According to DFT (LDA), CrFePt6 (P4/mmm) has a cell volume per atom of 14 Å3/atom.
At the DFT-r2SCAN level, BaLa$_{2}$ZnS$_{5}$ (I4/mcm) shows a cell volume per atom of 24 Å3/atom. When it is measured, the volume is 24.20 Å³/atom (diffraction).
According to r²SCAN+rVV10, Mo$_{2}$CrRuN$_{4}$ (P$\bar{3}$m1) (P-3m1 order with 18% unlike pairs) has a cell volume per atom of 9 Å3/atom.
According to rVV10, C31H19N3 (Cc) has a cell volume per atom of 10 Å3/atom. In the lab, it shows a volume of 10.31 Å³/atom (102 K, diffraction).
According to DFT-r2SCAN, Sc$_{4}$PtZnAlGa (R3m) has a cell volume per atom of 19 Å3/atom.
At the DFT-r2SCAN level, ordered Sr$_{0.5}$Ca$_{0.5}$TiO$_{3}$ (Pmn2$_{1}$) shows a cell volume per atom of 12 Å3/atom.
According to MACE-MPA-0 (machine-learned potential), MnFe4 (C2/m) has a cell volume per atom of 12 Å3/atom.
According to DFT-PBEsol, Ba2Zn2GeSn (P-6m2) has a cell volume per atom of 29 Å3/atom.
At the DFT-PBEsol level, La$_{2}$LuNiAl$_{3}$Ge$_{2}$ (Amm2) (+1% uniaxial strain along [010]) shows a cell volume per atom of 20 Å3/atom.
According to TM, full-Heusler TiRu$_{2}$Si (-0.5% uniaxial strain along [110]) has a cell volume per atom of 13 Å3/atom.
At the DFT-r2SCAN level, Co$_{2}$MnGa (Pm$\bar{3}$m) shows a cell volume per atom of 12 Å3/atom.
At the rev-vdW-DF2 level, face-centered cubic Pt shows a cell volume per atom of 16 Å3/atom. Experiment gives it a volume of 15.08 Å³/atom (diffraction).